compound, symmetry, case, observed, method, mean atomic volume [Å^3/atom]
NiAg8In5, Amm2, -1% biaxial strain in the (001) plane, -, r2SCAN, 18
MgCeNi2P2, P-3m1, -, -, PET-OMat-S (machine-learned potential), 16
Mg4CuPdGe2, P-6m2, -, -, SG4, 18
Au3Cu, Pm-3m, +1% biaxial strain in the (110) plane, unstrained Au3Cu (Pm-3m): volume 15.58 Å³/atom (diffraction), PBEsol, 16
Co₄CdIn₃, #123, -, -, r2SCAN+rVV10, 14
La₆CuAuAl₆Si₄, #189, under biaxial strain of +1.5% in the (0001) plane, -, PBEsol, 22
NbRu₅Al₄, #123, -, -, PBEsol, 14
CClP, #107, -, -, rVV10, 30
Ta5Mn4Ni, P4/mmm, -, -, PET-OMat-S (machine-learned potential), 14
CdHgO₂, #122, -, CdHgO2 (C2/m): volume 15.04 Å³/atom (diffraction), PBEsol, 17
h-BN, P63/mmc, -, volume 9.04 Å³/atom (diffraction), r2SCAN+rVV10, 9
AlBrI₂, #2, -, -, HSE06+D3, 43